According to DFT-r2SCAN, a (101) slab of W2B (tungsten hemiboride) [I4/mcm] (3.6 Å film) has a work function of 4.0 eV.
At the r²SCAN+D4 level, a (0001) slab of alpha-elemental bismuth (7.8 Å film) shows a density of states within about 0.2 eV of the Fermi level of 0.146 states/eV per atom.
According to optB88-vdW, Te [Pm-3m] has a Poisson's ratio (Hill average) of 0.384, a longitudinal speed of sound in a polycrystal of 3.392 km/s, a transverse speed of sound in a polycrystal of 1.473 km/s and an elastic Debye temperature of 153.5 K. In the lab, Te (P3121) shows a longitudinal speed of sound of 2610 m/s and a Debye temperature of 152 K (compiled low-temperature limit). In the lab, Te (P3221) shows a transverse speed of sound of 1.41 km/s (polycrystal, 98% dense, ultrasonic pulse-echo). In the lab, Te (hexagonal, P3121) shows a Poisson's ratio of 0.33.
According to DFT-PBE, the (100) surface of In3GaTe4 [I-42m] (8.2 Å film) has an electron affinity of 4.3 eV.
At the DFT (LDA) level, Ba_Sr in AlAg2SrSb [I4mm] (1 in 5) shows a density of states within about 0.4 eV of the Fermi level of 0.297 states/eV per atom.
At the DFT (LDA) level, GaAl5P3As3 [P31m] shows a mean electron mass of 0.34 electron masses.
According to DFT-PBEsol, a (100) slab of Al5Ni2CoRh2 [C2/m] (11.7 Å film) has a surface energy of 2.0 J/m².
According to DFT-PBEsol, a neutral C vacancy (site 1 of 3) in HfTa4C5 [R-3m] (40-atom cell, from the pure elements) has a defect formation energy of 1.2 eV.
According to PBE+D3(BJ), vanadium on the W site (site 3 of 4) in ordered WS0.25Se1.75 [P3m1] (1 in 12) (remark: doubtful) has a computed widest gap near the Fermi level of 0.362 eV.
At the PBE0@PBE level, B_Si in GeSi2O6 [C2] (1 in 8) shows a computed widest gap near the Fermi level of 5.192 eV, a computed gap between filled and empty levels of 1.431 eV, a net spin moment of the cell of 1 μB and a largest spin moment on one atom of 0.156 μB.
At the DFT-r2SCAN level, a (11-20) slab of ordered Hg0.4Zn0.6S0.8Se0.2 [R3m] (7.9 Å film) shows an electron affinity of 4.3 eV.
According to DFT-PBEsol, rock-salt CdS [Fm-3m] has a volume of 20 Å³ per atom. Measurements on CdS (F-43m) find a volume of 24.81 Å³/atom (diffraction).
According to r²SCAN+rVV10, a (11-20) slab of Ti2Zr [P-6m2] (11.7 Å film) (remark: doubtful: it includes the strain energy of another functional's geometry) has a surface energy of 2.2 J/m².
According to revPBE, Pd2CoCuIn8 [P422] has a transverse speed of sound in a polycrystal of 1.645 km/s and an elastic Debye temperature of 198.8 K.
At the DFT-r2SCAN level, Sn substituting for As (next to 1 As, 2 Ni and 1 Pt) in NiPtAs4 [P21/c] (1 in 16) (remark: doubtful: it includes the strain energy of another functional's geometry) shows a substitution energy of 0.7 eV.
According to HSEsol, clinopyroxene MgGeO3 [C2/c] has a computed band gap of 4.2 eV. In experiments on MgGeO3 (Pbca), the optical gap is 5.68 eV (polycrystal, 295 K, diffuse reflectance).